Calculated properties

At the PBEsol level, MgCaAsI (Pmm2, No. 25) (+0.5% biaxial strain parallel to (001)) shows an a of 4.521 Å, a b-axis lattice constant of 4.737 Å, a unit-cell parameter c of 6.701 Å, a crystal density of 3.080 g/cm^3, a ⟨dNN⟩ of 2.724 Å and a minimum first-shell distance around I of 3.061 Å.
According to PBE, LaBiAl2O6 (R32) has a me* of 0.33 m_0.
According to PBEsol, ordered ZnSe0.875Te0.125 (R3m, No. 160) (uniaxial strain ε = +0.75% along [0001]) has a reciprocal of the direction-averaged inverse hole effective mass of 0.263 m_0, a ΔE vs. the undeformed cell of 0.334 meV per atom and a uniaxial stress (tension positive) of 0.715 GPa.
At the PBE+D3(BJ) level, orthorhombic silver sulfate (Fddd, No. 70) (remark: doubtful) shows a reciprocal of the direction-averaged inverse hole effective mass of 1.280 m_0.
At the PET-OMat-S (machine-learned potential) level, BaSb2 (Pa-3, No. 205) shows a lowest Γ-point phonon frequency excluding acoustic modes (imaginary reported as negative) of -27.70 cm-1.
At the PBEsol level, Y2ScInN4 (C2/m) (+1.2% uniaxial strain along [001]) shows a longest In bond length in the first coordination shell of 2.434 Å and an average transverse strain of -0.284 %.
At the PBEsol level, Y2Sc3N5 (C2/m, No. 12) shows a mean distance between the yttrium site and the 6 closest atoms of 2.364 Å.
According to HSEsol, In2O3 (Fdd2) has a theoretical band gap of 1.88 eV. Experimentally, In2O3 (cubic bixbyite, Ia-3) has a band gap of 2.9 eV (indirect).
According to PBEsol, Al5AuW2 (P4/mmm, No. 123) (+1.5% (001) biaxial strain, out-of-plane dimension fixed) (remark: doubtful) has an average DOS within approximately ±0.2 eV of the Fermi level of 0.211 states/eV per atom.
At the r2SCAN level, half-Heusler yttrium palladium bismuthide shows a lowest Γ-point phonon frequency excluding acoustic modes (imaginary reported as negative) of 126.4 cm-1.
According to SevenNet-l3i5+D3(BJ) (machine-learned potential), ordered In0.5Ga0.5Se (P63mc, No. 186) has an enthalpy of formation of -0.49 eV per atom.
According to MS2, SnSi5C6 (P3m1, No. 156) has a theoretical band gap of 1.08 eV.
According to PBEsol, alpha-titanium (P63/mmc, No. 194) (-1% biaxial strain parallel to (0001)) has a cell volume per atom of 16.5 Å^3/atom. As measured, unstrained Ti (P63/mmc) has a volume of 17.64 Å³/atom (diffraction).
According to PET-OMAD-S (machine-learned potential), cubic RbCdCl3 (Pm-3m) (on the lattice of CsCdCl3) has a VRH shear modulus G of 14.17 GPa, a modulus of elasticity (Hill average) of 36.76 GPa, a second-order elastic constant C11 of 58.38 GPa, a second-order elastic constant C12 of 16.23 GPa, a second-order elastic constant C44 of 10.80 GPa and a Poisson's ratio from the Hill-averaged bulk and shear moduli of 0.298.
At the SCAN level, SnCdO2 (P4mm, No. 99) (remark: doubtful: it includes the strain energy of another functional's geometry) shows an enthalpy of formation of -1.10 eV per atom.
According to PBE, ordered Ta0.25Nb0.75N (P-6m2, No. 187) has a cell volume per atom of 10.7 Å^3/atom.